Computed values

WSnS3Se in No. 156, +1% isotropic strain within the (0001) plane
functional: PBE+D3(BJ)
unit-cell parameter a: 3.389 Å
lattice parameter c: 12.37 Å
density: 6.447 g cm⁻³
mean nearest-neighbour (NN) spacing: 2.537 Å
minimum first-shell distance around W: 2.464 Å
maximum first-shell bond length around tungsten: 2.465 Å

MgSn3O4, freestanding sheet
functional: DFT-r2SCAN
unit-cell parameter a: 3.887 Å
b: 7.493 Å
mean nearest-neighbour (NN) spacing: 2.088 Å
vertical distance between the top and bottom atoms: 2.364 Å

ZrNbCN in No. 160, +1% strain applied along the [11-20] axis
functional: DFT-PBEsol
unit-cell parameter a: 3.188 Å
lattice parameter c: 15.62 Å
density: 7.567 g cm⁻³
mean nearest-neighbour (NN) spacing: 2.231 Å
minimum first-shell distance around Nb: 2.203 Å
maximum first-shell bond length around niobium: 2.261 Å

MgAgZn2 in No. 225
functional: DFT-PBEsol
unit-cell parameter a: 6.313 Å
density: 6.942 g cm⁻³
mean nearest-neighbour (NN) spacing: 2.734 Å

SiGeC4N8 in No. 215
functional: DFT-PBE
unit-cell parameter a: 6.793 Å
density: 1.382 g cm⁻³
mean nearest-neighbour (NN) spacing: 1.284 Å

ordered Cd0.25Zn0.75O in No. 156
functional: DFT-PBE
unit-cell parameter a: 3.347 Å
lattice parameter c: 11.02 Å
density: 5.788 g cm⁻³
mean nearest-neighbour (NN) spacing: 2.013 Å

CsFe2F5 in No. 15
functional: PBE+U
unit-cell parameter a: 9.430 Å
b: 10.91 Å
lattice parameter c: 6.940 Å
cell angle beta (conventional cell): 128.2 °

Ba2Ti2N3F3 in No. 8, +2.4% isotropic strain within the (010) plane
functional: DFT-PBE
unit-cell parameter a: 5.942 Å
b: 5.763 Å
lattice parameter c: 9.180 Å
density: 4.959 g cm⁻³
mean nearest-neighbour (NN) spacing: 2.114 Å
minimum first-shell distance around F: 2.083 Å

InGaAlN3 in No. 156, -1.5% isotropic strain within the (11-20) plane
functional: DFT-PBE
unit-cell parameter a: 3.048 Å
lattice parameter c: 7.494 Å
density: 6.901 g cm⁻³
mean nearest-neighbour (NN) spacing: 2.109 Å
minimum first-shell distance around In: 2.277 Å
maximum first-shell bond length around indium: 2.286 Å

TaWS2Se2 in P3m1, -0.75% uniaxial strain along [11-20]
functional: PBE+D3(BJ)
unit-cell parameter a: 3.288 Å
lattice parameter c: 12.36 Å
density: 8.457 g cm⁻³
mean nearest-neighbour (NN) spacing: 2.476 Å
minimum first-shell distance around S: 2.422 Å
maximum first-shell bond length around sulfur: 2.453 Å

Co4Cu3 in No. 156
functional: DFT-PBEsol
unit-cell parameter a: 2.470 Å
lattice parameter c: 28.57 Å
density: 9.381 g cm⁻³
mean nearest-neighbour (NN) spacing: 2.433 Å
minimum first-shell distance around Cu: 2.470 Å
maximum first-shell bond length around copper: 2.539 Å

Co4Pd in No. 63, -3% strain applied along the [100] axis
functional: DFT-PBE
unit-cell parameter a: 12.73 Å
b: 4.464 Å
lattice parameter c: 4.141 Å
density: 9.654 g cm⁻³
mean nearest-neighbour (NN) spacing: 2.412 Å
minimum first-shell distance around Co: 2.374 Å

ordered Zr0.25Ti0.75O2 in No. 115, -1.5% strain applied along the [110] axis
functional: DFT-PBEsol
unit-cell parameter a: 3.814 Å
lattice parameter c: 9.920 Å
density: 4.176 g cm⁻³
mean nearest-neighbour (NN) spacing: 1.959 Å
minimum first-shell distance around Zr: 2.006 Å
maximum first-shell bond length around zirconium: 2.198 Å

Sr3HfTi2O9 in No. 123, +1.2% strain applied along the [001] axis
functional: DFT-r2SCAN
unit-cell parameter a: 3.984 Å
lattice parameter c: 12.03 Å
density: 5.920 g cm⁻³
mean nearest-neighbour (NN) spacing: 2.136 Å
minimum first-shell distance around O: 1.946 Å
maximum first-shell bond length around oxygen: 2.106 Å

ordered ZnS0.875Te0.125 in No. 156, +2.4% strain applied along the [11-20] axis
functional: DFT-PBEsol
unit-cell parameter a: 3.846 Å
lattice parameter c: 25.11 Å
density: 4.445 g cm⁻³
mean nearest-neighbour (NN) spacing: 2.337 Å
minimum first-shell distance around Zn: 2.294 Å
maximum first-shell bond length around zinc: 2.615 Å

Ga5AlP5As in No. 8, pressurized to 1.5 GPa
functional: DFT (LDA)
unit-cell parameter a: 12.88 Å
b: 3.808 Å
lattice parameter c: 10.84 Å
density: 4.207 g cm⁻³
mean nearest-neighbour (NN) spacing: 2.285 Å
minimum first-shell distance around As: 2.311 Å

ScNi6Si6 in No. 191
functional: DFT-PBE
unit-cell parameter a: 4.934 Å
lattice parameter c: 7.590 Å

Ni3In2Bi2 in No. 12, +1.2% isotropic strain within the (010) plane
functional: DFT-PBEsol
unit-cell parameter a: 12.71 Å
b: 4.085 Å
lattice parameter c: 5.443 Å
density: 10.18 g cm⁻³
mean nearest-neighbour (NN) spacing: 2.611 Å
minimum first-shell distance around Ni: 2.585 Å

ordered In0.5Ga0.5As in No. 156
functional: DFT-PBEsol
unit-cell parameter a: 4.142 Å
lattice parameter c: 6.850 Å
density: 5.456 g cm⁻³
mean nearest-neighbour (NN) spacing: 2.503 Å

η-AuSn4 in Ccce
functional: DFT-PBE
unit-cell parameter a: 6.670 Å
b: 11.96 Å
lattice parameter c: 6.555 Å
density: 8.534 g cm⁻³
mean nearest-neighbour (NN) spacing: 2.906 Å
minimum first-shell distance around Sn: 2.906 Å
measured: a = 6.516 Å (298 K, Bond X-ray diffractometry, on the paper's own axes); AuSn4 (η, PtSn4 type, Aea2): density 9.2 g/cm³

ordered In0.5Al0.5Sb in No. 8, -0.75% isotropic strain within the (010) plane
functional: DFT-PBEsol
unit-cell parameter a: 16.50 Å
b: 4.498 Å
lattice parameter c: 10.59 Å
density: 5.077 g cm⁻³
mean nearest-neighbour (NN) spacing: 2.696 Å
minimum first-shell distance around Al: 2.637 Å

tetragonal SrTiO3 in No. 140
functional: DFT-PBE
unit-cell parameter a: 5.564 Å
lattice parameter c: 7.904 Å
density: 4.980 g cm⁻³
mean nearest-neighbour (NN) spacing: 2.114 Å
minimum first-shell distance around Sr: 2.673 Å
maximum first-shell bond length around strontium: 2.909 Å
measured: a = 5.507, c = 7.796 Å (50 K); SrTiO3 (tausonite, cubic perovskite, Pm-3m): density 5.12 g/cm³

NdMnSi3 in No. 194
functional: DFT-PBE
unit-cell parameter a: 5.904 Å
lattice parameter c: 5.536 Å

BaSrTi2O6 in No. 123, +1% strain applied along the [110] axis
functional: DFT-PBE
unit-cell parameter a: 5.661 Å
lattice parameter c: 3.973 Å
density: 5.435 g cm⁻³
mean nearest-neighbour (NN) spacing: 2.157 Å
minimum first-shell distance around Ti: 1.987 Å
maximum first-shell bond length around titanium: 2.015 Å

Ca2HfMnBi4 in No. 115, +0.75% isotropic strain within the (001) plane
functional: DFT-PBEsol
unit-cell parameter a: 4.441 Å
lattice parameter c: 10.99 Å
density: 8.809 g cm⁻³
mean nearest-neighbour (NN) spacing: 3.064 Å
minimum first-shell distance around Mn: 2.897 Å
maximum first-shell bond length around manganese: 3.140 Å

cubic SrSnO3 in No. 221, pressurized to 7.5 GPa
functional: DFT-PBE
unit-cell parameter a: 4.048 Å
density: 6.368 g cm⁻³
mean nearest-neighbour (NN) spacing: 2.192 Å
average of the 6 shortest interatomic distances from the Sn site: 2.024 Å
measured: SrSnO3 (perovskite, Pnma) at ambient pressure: density 6.434 g/cm³ (from unit-cell volume)

C14 Laves phase TiFe2 in P63/mmc, +2% biaxial strain in the (11-20) plane
functional: DFT-PBEsol
unit-cell parameter a: 4.684 Å
lattice parameter c: 7.779 Å
density: 7.310 g cm⁻³
mean nearest-neighbour (NN) spacing: 2.415 Å
minimum first-shell distance around Ti: 2.689 Å
maximum first-shell bond length around titanium: 2.901 Å
measured: unstrained TiFe2 (MgZn2 type, P63/mmc): a = 4.779, c = 7.76 Å

2H-WSe2 in P63/mmc, +2.4% biaxial strain in the (0001) plane
functional: PBE+D3(BJ)
unit-cell parameter a: 3.356 Å
lattice parameter c: 12.66 Å
density: 9.193 g cm⁻³
mean nearest-neighbour (NN) spacing: 2.549 Å
minimum first-shell distance around Se: 2.549 Å
maximum first-shell bond length around selenium: 2.549 Å
measured: unstrained WSe2 (2H, P63/mmc): a = 3.286 Å; unstrained WSe2 (hexagonal, P63/mmc): density 9 g/cm³

theta-Fe3C
functional: DFT-PBE
unit-cell parameter a: 5.054 Å
b: 6.742 Å
lattice parameter c: 4.502 Å
density: 7.775 g cm⁻³
mean nearest-neighbour (NN) spacing: 1.986 Å
minimum first-shell distance around C: 1.970 Å
measured: a = 5.084, b = 6.753, c = 4.516 Å (260 K, diffraction, on the paper's own axes), density 7.69 g/cm³ (X-ray)

Ga5AlN6 in No. 157
functional: DFT-PBEsol
unit-cell parameter a: 5.488 Å
lattice parameter c: 5.156 Å
density: 5.675 g cm⁻³
mean nearest-neighbour (NN) spacing: 1.922 Å
minimum first-shell distance around Al: 1.893 Å
maximum first-shell bond length around aluminum: 1.897 Å

Hf18Co5Sn3Si in No. 6
functional: DFT-PBE
unit-cell parameter a: 7.827 Å
b: 3.364 Å
lattice parameter c: 20.51 Å
cell angle beta (conventional cell): 100.6 °

La2ZnMoO6 in R-3
functional: DFT-PBE
unit-cell parameter a: 5.772 Å
lattice parameter c: 13.53 Å
density: 6.830 g cm⁻³
mean nearest-neighbour (NN) spacing: 2.110 Å